Interstitial lithium (Li(i)) in Cr1 F3 (Fddd, orthorhombic) was studied in r2SCAN+rVV10, where its binding energy for single-Li insertion equals 2.24 eV, its intercalation voltage for one added Li atom equals 2.24 V, its relaxation volume of one Li interstitial equals 11.4 Å³ and its ΔM_tot of the cell on adding one Li atom equals 1 μ_B.
Mn1 V3 Zr2 (R-3m, rhombohedral) was studied in r²SCAN, where its ΔEf equals -0.1 eV atom⁻¹.
chalcostibite-type CuSbSe2 was studied in r2SCAN+D4, where its computed electronic band gap equals 0.7 eV. When it is measured, the band gap is 1.04 eV (powder, diffuse reflectance).
Within GGA-PBE, B2 O1 Ti3 (Cmmm, orthorhombic) is found to have a mass per unit volume of 4.84 g/cm³, an energy above the lowest-energy combination of other phases of 6 meV atom⁻¹, a cohesive energy of 6.67 eV atom⁻¹ and a Fermi-level density of states of 0.43 per eV per atom.